DFT results

r2SCAN+rVV10 run on La4Sb2Te (I-42d) finished: magnetic moment per atom = 0.00 μ_B/atom
r²SCAN run on VAu4 (I4/m, tetragonal) finished: bulk modulus B = 147 GPa
r²SCAN run on La8TaV7O32 (111) surface (P1, triclinic) finished: surface energy σ = 0.55 J m-2
r²SCAN run on La6BiSe3 (P2_1/m, monoclinic) finished: bulk modulus B = 50 GPa
HSE06 run on tricalcium divanadate (Ca3V2O8) (R-3m, rhombohedral) finished: computed Eg^dir = 5.17 eV [experimental value: Ca3V2O8 (R3c): band gap = 3.55 eV (powder, UV-vis diffuse reflectance)]
r²SCAN run on TmCo6Si4 (P-6m2, hexagonal) finished: density ρ = 8.03 g/cm^3, signed distance to the hull of all other phases (positive above) = 2 meV per atom, density of states at the Fermi level = 0.46 per eV per atom
the study of doping limits (r2SCAN, against HSE06's band edges) run on Cu2CdSiTe2S2 (C2, monoclinic) finished: n-type Fermi-level limit below EC = 1.00 eV, p-type Fermi level limit above Ev = -0.12 eV, higher of the two doping limits, each measured into the gap from its band edge = 1.00 eV
r2SCAN+rVV10 run on ReGa31Sb24As8 (Cm, monoclinic) finished: elastic shear modulus = 37 GPa, E = 91 GPa